Simulation summary

TPSS run on Sn5SSe2Te2 [Imm2, no. 44], in the Ge5SSe2Te2 lattice finished: computed band gap = 0.00 eV
PBEsol run on trirutile lithium hexafluorotitanate, ε_biax = -4.5% in the (001) plane (remark: without LO-TO splitting) finished: maximum zone-center phonon frequency (no LO-TO splitting) = 708 cm-1
rigid-ion Morse (force field) run on TiSiO4 [Cmmm], +0.5% biaxial strain in the (001) plane finished: mean atomic volume = 9.4 Å³ per atom
PBEsol run on t-hafnium oxide, under 8 GPa pressure finished: ΔV/V_0 = -3.529 %
r2SCAN run on Zr4SSe7, isolated sheet, biaxial in-plane strain ε = +1.5% finished: VBM depth below vacuum = 6.18 eV
PBEsol run on AuIrLa2Si2 [Imm2, no. 44], under uniaxial strain of +1.5% in the [100] direction finished: density of states within about 0.2 eV of the Fermi energy = 0.654 states/eV per atom, E_strained − E_unstrained = 1.443 meV atom⁻¹, uniaxial tensile stress (negative in compression) = 1.524 GPa
PBE run on In2SrBaO5 [Cc, no. 9], +1.5% strain along [100], no Poisson relaxation finished: E_strained − E_unstrained = 1.507 meV atom⁻¹, uniaxial tensile stress (negative in compression) = 1.903 GPa
LDA run on Cu6SnGe [Pmm2], +2% uniaxial strain along [001] finished: computed band gap = 0.00 eV
r2SCAN run on 19H-SiC [P3m1] finished: computed smallest valence-to-conduction band gap at the same k-point = 3.520 eV [observed: SiC (3C, F-43m): smallest direct gap = 6.0 eV (298 K)]
SevenNet-l3i5 (machine-learned potential) run on AgLiCl2 [R-3m, no. 166], under uniaxial strain of +0.8% in the [1-100] direction finished: E_strained − E_unstrained = 0.114 meV atom⁻¹, uniaxial tensile stress (negative in compression) = 0.229 GPa
SevenNet-0 (machine-learned potential) run on MoW2N3 [Imm2, no. 44], ε_biax = +2.4% in the (001) plane finished: mean atomic volume = 10.6 Å³ per atom
PBE run on Mn2SeTe [P-6m2] finished: lattice parameter along the a axis = 3.922 Å, lattice parameter c = 6.339 Å, ρ = 6.224 g/cc, mean NN distance = 2.733 Å, minimum distance from Te to its nearest neighbors = 2.829 Å, maximum first-shell Te–neighbour separation r_max = 2.829 Å
PBEsol run on Ni2GeSi [P21/m], +1.6% biaxial strain in the (100) plane, other dimensions held finished: density of states within about 0.2 eV of the Fermi energy = 0.311 states/eV per atom
PBEsol run on Al2GaInN4 [Pm, no. 6], +1.5% strain along [100], no Poisson relaxation finished: static dielectric constant = 10.3
PET-OMAD-S (machine-learned potential) run on Al2Ba [P4/nmm, no. 129] (remark: without LO-TO splitting) finished: maximum zone-center phonon frequency (no LO-TO splitting) = 280 cm-1
GW (G₀W₀@PBE) run on AlGaAsSb [R3m, no. 160] finished: computed smallest valence-to-conduction band gap at the same k-point = 1.174 eV
r2SCAN run on Ti5CN4 [I4/m, no. 87], ε_biax = +0.8% in the (001) plane finished: density of states within about 0.2 eV of the Fermi energy = 0.389 states/eV per atom, E_strained − E_unstrained = 2.077 meV atom⁻¹, mean biaxial stress (tension positive) = 4.697 GPa
PET-OMAD-S (machine-learned potential) run on Ni2AuPtSi2 [P3m1, no. 156], ε_biax = -1% in the (0001) plane finished: mean atomic volume = 13.6 Å³ per atom
PBEsol run on FeBiO3 [Pm-3m] finished: mean atomic volume = 10.9 Å³ per atom [observed: FeBiO3 (R3c): volume = 12.36 Å³/atom (296 K, diffraction)]
LDA run on MoWS4, isolated sheet, +1.5% in-plane uniaxial strain perpendicular to the shortest lattice vector, other dimensions fixed finished: conduction band minimum below the vacuum level = 4.53 eV
PET-OMat-S (machine-learned potential) run on TaSbO5 [I4mm], at 3 GPa finished: mean atomic volume = 18.4 Å³ per atom
LDA run on GaScY6N8 [C2/m, no. 12] finished: mean atomic volume = 13.1 Å³ per atom
PBEsol run on cubic BaTiO3 [Pm-3m] finished: G_VRH = 116.8 GPa, polycrystalline Young's modulus (Hill) = 287.9 GPa, elastic stiffness c11 = 315.7 GPa, elastic stiffness c12 = 110.8 GPa, elastic stiffness c44 = 127.5 GPa [observed: Young's modulus = 120 GPa (cubic, ceramic, above Tc), C11 = 214 GPa (cubic), C12 = 140 GPa (cubic), C44 = 119 GPa (cubic); BaTiO3 (tetragonal, P4mm): shear modulus = 67 GPa (293 K, polycrystal average from single-crystal data)]
LDA run on CoPt2Ni [Cmmm] (remark: not the ground state) finished: net spin moment = 0.00 μB/atom